* InGa₅ScP₇ (indium gallium scandium phosphide) (space group R3m): r2SCAN (remark: without LO-TO splitting) highest phonon wavenumber at q = 0 (without LO–TO splitting) 402 cm⁻¹
* KCsLiVTe4 (space group I-4): r²SCAN+SOC cell volume per atom 39.5 A^3/atom
* ordered Sn₀.₁₂₅Ge₀.₈₇₅ (space group R3): PBEsol cell volume per atom 22.0 A^3/atom
* sodium hydrogen selenide (space group R3̄m): PBEsol stiffness matrix element C33 35.25 GPa, stiffness matrix element C44 12.29 GPa, Poisson's ratio from the Hill-averaged bulk and shear moduli 0.320, speed of sound (longitudinal, polycrystalline) 3.246 km/s, polycrystalline transverse sound velocity 1.669 km/s, elastic Debye temperature θ_D 210.0 K
* wurtzite zinc oxide, ε_[112̄0] = -1%, uniaxial: PBEsol (remark: without LO-TO splitting) highest phonon wavenumber at q = 0 (without LO–TO splitting) 533 cm⁻¹; vs expt.: unstrained ZnO (P63mc): highest zone-centre phonon 551.7 cm⁻¹ (single crystal, 10 K, inelastic neutron scattering)
* CsYSeTe (space group R3m), in the CsAcSeTe lattice: PBEsol total (electronic + ionic) dielectric constant 20.0
* LaMnAsO6 (space group P312): r²SCAN+rVV10 directionally averaged hole effective mass (harmonic mean) 2.321 m₀, largest local spin magnetic moment μ_spin 2.609 μB
* ScInAl2N4 (space group C2/m), -0.8% biaxial strain in the (100) plane: PET-OMat-S (machine-learned potential) strain energy E_s 2.161 meV per atom, average of the two in-plane principal stresses (tension taken as positive) -4.219 GPa
* ordered AgGa₀.₅Al₀.₅O₂ (space group P6̄m2): r2SCAN (remark: doubtful) lattice thermal conductivity parallel to c (300 K) 21.39 W m⁻¹ K⁻¹
* SrBeSbH (space group P3m1), ε_[0001] = -1.5%, uniaxial: r2SCAN strain energy E_s 1.088 meV per atom, uniaxial stress σ (positive in tension) -1.212 GPa
* BaFeRhP₂ (barium iron rhodium phosphide) (space group I4̄m2): PET-OMat-S (machine-learned potential) stiffness matrix element C44 36.97 GPa, Poisson's ratio from the Hill-averaged bulk and shear moduli 0.248, speed of sound (longitudinal, polycrystalline) 4.781 km/s, polycrystalline transverse sound velocity 2.767 km/s, elastic Debye temperature θ_D 341.2 K
* AgCu₃O₂ (silver copper oxide) (space group P2): MACE-MPA-0+D3(BJ) (machine-learned potential) minimum optical phonon frequency ω_min at the Γ point (imaginary modes negative) 26.25 cm⁻¹
* V3Ni (space group Pm-3n): BEEF-vdW DOS near E_F (about ±0.2 eV) 1.534 states/eV per atom
* MgMoNi₂C (magnesium molybdenum nickel carbide) (space group P4/mmm): r2SCAN calculated band gap 0.00 eV
* BaLaO₂Cl (space group P4mm): PET-MAD-S 1.6+D3(BJ) (machine-learned potential) Hill-averaged shear modulus G_H 14.57 GPa, Young's modulus (Voigt–Reuss–Hill average) 39.25 GPa, stiffness matrix element C11 80.37 GPa, stiffness matrix element C12 33.93 GPa, stiffness matrix element C13 31.94 GPa, stiffness matrix element C33 45.87 GPa
* thortveitite-type scandium pyrogermanate (space group C2/m): r2SCAN calculated band gap 5.07 eV